Q: What does WC give for hexagonal close-packed Pb?
A: The average volume per atom is 31 Å³/atom.
Experimentally, Pb (P63/mmc) has a volume of 29.31 Å³/atom (diffraction).

Q: What does PET-MAD-S 1.6 (machine-learned potential) give for rhombohedral LiVO2 [R-3m]?
A: The average volume per atom is 8 Å³/atom.

Q: What does DFT-r2SCAN give for hexagonal AgCu2Sn [P-6m2]?
A: The average volume per atom is 18 Å³/atom.

Task: estimate the MACE-MPA-0 (machine-learned potential) result for monoclinic MgZnInAl3O8 [Cm].
Answer: average volume per atom 11 Å³/atom

Q: What does DFT-PBEsol give for Na3TaNb2O9 [Amm2]?
A: The average volume per atom is 12 Å³/atom.

Q: What does PET-OMAD-S (machine-learned potential) give for orthorhombic ScZrGa2Ge2 [Amm2]?
A: The average volume per atom is 17 Å³/atom.

Task: estimate the DFT-PBEsol result for orthorhombic ScIn2AlN4 [Pmmm].
Answer: average volume per atom 11 Å³/atom

Task: estimate the PET-OMAD-S (machine-learned potential) result for trigonal LiCaAlF6 [P312].
Answer: average volume per atom 12 Å³/atom
As measured, LiCaAlF6 (P-31c) has a volume of 11.63 Å³/atom (diffraction).

Task: estimate the optB86b-vdW result for CaCu5-type LaNi5 [P6/mmm].
Answer: average volume per atom 14 Å³/atom
Experimentally, it has a volume of 14.42 Å³/atom (diffraction).

Q: What does DFT-PBE give for trigonal InAlN2 [P3m1]?
A: The average volume per atom is 13 Å³/atom.

Task: estimate the DFT-PBEsol result for monoclinic SnGeSe4 [P2_1/c].
Answer: average volume per atom 26 Å³/atom

Task: estimate the SevenNet-l3i5 (machine-learned potential) result for YZnAsO [P4/nmm].
Answer: average volume per atom 18 Å³/atom

Q: What does EAM (force field) give for trigonal NiCu2Al [P3m1]?
A: The average volume per atom is 13 Å³/atom.

Task: estimate the DFT-PBEsol result for orthorhombic SnSi2CGe2 [Imm2].
Answer: average volume per atom 19 Å³/atom

Task: estimate the PET-OMAD-S (machine-learned potential) result for orthorhombic Ti2WMoSi4 [Pmm2].
Answer: average volume per atom 14 Å³/atom

Task: estimate the DFT-r2SCAN result for fluorite-type Al2Cu [Fm-3m].
Answer: average volume per atom 16 Å³/atom
In experiments on Al2Cu (I4/mcm), the volume is 14.96 Å³/atom (diffraction).

Q: What does DFT-r2SCAN give for orthorhombic Ag2SeO4 [Fddd]?
A: The average volume per atom is 15 Å³/atom.
When Ag2SeO4 (Fddd) is measured, the volume is 14.60 Å³/atom (diffraction).

Task: estimate the DFT-PBEsol result for hexagonal LaH2F [P6/mmm].
Answer: average volume per atom 17 Å³/atom

Task: estimate the DFT (LDA) result for cubic Li2BaCaH6 [Fm-3m].
Answer: average volume per atom 10 Å³/atom

Q: What does DFT-r2SCAN give for orthorhombic PdNiSi2 [Pmn2_1]?
A: The average volume per atom is 13 Å³/atom.

Task: estimate the r2SCAN+D3(BJ) result for tetragonal BeSnP2 [I-42d].
Answer: average volume per atom 20 Å³/atom

Task: estimate the PET-OMat-S (machine-learned potential) result for orthorhombic Ni2GeSi [Pmn2_1].
Answer: average volume per atom 13 Å³/atom

Task: estimate the PBE+D3(BJ) result for hexagonal GaS [P-6m2].
Answer: average volume per atom 22 Å³/atom
Measurements on GaS (P63/mmc) find a volume of 21.57 Å³/atom (diffraction).

Task: estimate the r2SCAN+rVV10 result for orthorhombic Sn5PbS4Se2 [Amm2].
Answer: average volume per atom 26 Å³/atom

Q: What does CHGNet 0.3.0 (machine-learned potential) give for monoclinic Mg3ZnCd2Te6 [Cm]?
A: The average volume per atom is 34 Å³/atom.

Task: estimate the DFT-PBEsol result for BaZnOS [Cmcm].
Answer: average volume per atom 19 Å³/atom
Experiment gives BaZnOS (Cmcm) a volume of 19.47 Å³/atom (240 K, diffraction).

Task: estimate the DFT-PBE result for orthorhombic Si2GeC [Ama2].
Answer: average volume per atom 16 Å³/atom

Task: estimate the SevenNet-l3i5+D3(BJ) (machine-learned potential) result for chalcopyrite AgGaTe2.
Answer: average volume per atom 30 Å³/atom
In experiments on AgGaTe2 (I-42d), the volume is 29.51 Å³/atom (diffraction).

Task: estimate the CHGNet 0.3.0 (machine-learned potential) result for cubic BaTiO3.
Answer: average volume per atom 13 Å³/atom
Experimentally, it has a volume of 12.86 Å³/atom (diffraction).

Task: estimate the rev-vdW-DF2 result for orthorhombic W2MoReS8 [Pmm2].
Answer: average volume per atom 18 Å³/atom

Task: estimate the PET-OMat-S (machine-learned potential) result for Cd4P6ICl [C2].
Answer: average volume per atom 24 Å³/atom

Q: What does PET-MAD-S 1.6 (machine-learned potential) give for tetragonal HfVGe [I4/mmm]?
A: The average volume per atom is 16 Å³/atom.